Calculated properties

Ni3Bi2Te2 in C2/m / r²SCAN / atomic volume: 20.9 Å^3/atom
BaZrO3 in I4/mcm, Sr_{Zr}, 1 of 8 replaced / GGA-PBEsol / total spin moment ms of the cell: 2 μB / maximum site-projected spin moment: 0.203 μB
GaAl2As3 in Cmc21, neutral Ga vacancy, 72-atom cell, from the pure elements / r²SCAN / formation energy E_f: 4.08 eV
Ti5Ir3 in P63/mcm, neutral H_{i}, simulation box of 32 atoms / r²SCAN / maximum atomic displacement in the host lattice: 0.028 Å
Fe2Hf3Si4 in C2/m / r²SCAN / atomic volume: 14.9 Å^3/atom
NaTcCl6 in R-3m / r²SCAN / density ρ: 2.308 g/cm^3 / mean nearest-neighbor separation: 2.377 Å / average distance from Na to its 12 nearest neighbors: 3.488 Å
YCuS2 in P212121, (001) surface, 6.2 Å film / GGA-PBEsol / CBM depth below vacuum: 4.02 eV
Cu5Sb(010) slab in C2/m, 5.6 Å thick / HSE / average DOS within approximately ±0.2 eV of the Fermi level: 0.240 states/eV per atom
MgBePb2P4 in I-4 / r²SCAN / atomic volume: 23.5 Å^3/atom
BaSr2Ga2Si2, (010) thin film, ~12 Å thick, indexed on the ordered crystal's axes, outermost Ba replaced by La / GGA-PBEsol / calculated band-gap energy: 0.00 eV
delafossite AgInO2 in R-3m, Cd substituting for In, 1 in 7 / DSH / calculated energy separation between the highest filled and lowest empty states: 0.000 eV
Na2Te3Mo3O16 in C2, neutral V_{O} (site 3 of 8), simulation box of 24 atoms / TASK (remark: doubtful) / calculated max. energy gap near EF: 2.054 eV; vs observed: undoped Na2Te3Mo3O16 (C2): band gap 2.95 eV
Hf2TiC2(100) slab in C2/m, 9.5 Å thick / r²SCAN / E_vac − EF: 3.00 eV
C15 ZrCo2 in Fd-3m, Hf substituting for Zr, 1 in 8 / AM05 / average DOS within approximately ±0.4 eV of the Fermi level: 1.284 states/eV per atom
Na4Li4HfSnO8 in P-1 / HSE12 / strong optical absorption onset E_onset at 10 μm⁻¹: 5.843 eV / optical reflectivity at a wavelength of 589 nm: 6.462 % / real part of the complex refractive index at 589 nm: 1.682 / optical constant k at λ = 589 nm: 0.000 / real part of the complex refractive index at 193 nm: 1.985 / optical constant k at λ = 193 nm: 0.265
Fe3CoNi3 in R3m / GGA-PBEsol / enthalpy of formation: 0.04 eV per atom
Bi2OS2 in Cmc21 / GGA-PBEsol / enthalpy of formation: -0.69 eV per atom
CaYRh4Sn2(11-20) slab in P-6m2, 4.4 Å thick / r2SCAN+SOC / average DOS within approximately ±0.2 eV of the Fermi level: 0.808 states/eV per atom
K2AuI2Br3 in P1 / vdW-DF-cx (remark: doubtful: it includes the strain energy of another functional's geometry) / formation energy referenced to the C2/m phases of K2AuI5 and K2AuBr5: -5.693 meV atom⁻¹
Fe2Co2Al(10-11) slab in R-3m, 9.9 Å thick / r²SCAN / net magnetic moment μ: 1.78 Bohr magnetons per atom
ordered ScIn0.8Ga0.2(101) slab in P4/mmm, 9.4 Å thick / LDA (remark: doubtful) / average DOS within approximately ±0.2 eV of the Fermi level: 1.058 states/eV per atom
Ba2CaRuO6 in Fm-3m, Ta_{Ca}, 1 of 4 replaced / PBEsol+DMFT (remark: not the ground state) / highest long-lived on-site d-electron moment in the paramagnetic (PM) phase: 2.104 μB / max. instantaneous d moment: 2.492 μB
Ti2TaMo2(0001) slab in R-3m, 4.6 Å thick / HSE (remark: doubtful: it includes the strain energy of another functional's geometry) / surface energy γ: 2.39 J m-2
BaMnZnF6 in P312, neutral V_{F}, 27 atoms per supercell, pure elements as reference / HSE (remark: doubtful: it includes the strain energy of another functional's geometry) / formation energy E_f: 5.67 eV
ordered CaNi2Al1.5Ga0.5 in C222 / r²SCAN (remark: doubtful: it includes the strain energy of another functional's geometry) / enthalpy of formation: -0.40 eV per atom
CaLa3Te4 in Cmmm, neutral V_{Te} (next to 1 Ca and 5 La), simulation box of 32 atoms / r2SCAN+SOC / average DOS within approximately ±0.4 eV of the Fermi level: 0.621 states/eV per atom
In9GaSnPb in Pmm2 / GGA-PBEsol / atomic volume: 25.6 Å^3/atom
CrPt5 in P-62m / r2SCAN-L / average DOS within approximately ±0.4 eV of the Fermi level: 1.285 states/eV per atom / spin polarization near the Fermi level: 42.13 % / maximum site-projected spin moment: 2.988 μB
TaNb2W8 in C2/m / r²SCAN / enthalpy of formation: -0.06 eV per atom
Ti2As, (001) film, about 14 Å thick, with V for the outermost Ti / LDA / average DOS within approximately ±0.2 eV of the Fermi level: 0.842 states/eV per atom
NbSe2 in P63/mmc / rMS-RPBEl / average DOS within approximately ±0.4 eV of the Fermi level: 0.606 states/eV per atom
VOF2 in Imm2, sheet, 2 layers / HSE06+D3 / cleavage energy: 0.23 J m-2